Calculated properties

crystal	space group	observed	theory	bulk modulus B [GPa]
Ta2CoSi2	C2/m	-	r2SCAN meta-GGA	230
LiSiBO4	I-4	-	r2SCAN+rVV10	105
Na6GaNb3Si6O24	P1	-	r2SCAN meta-GGA	109
KScTe4	P4/nbm	-	r2SCAN meta-GGA	31
BiSb3Te3	R-3m	-	r2SCAN+rVV10	34
YbMg2Bi2	P-3m1	bulk modulus = 37.6 GPa (synchrotron XRD in a diamond anvil cell)	r2SCAN+rVV10	42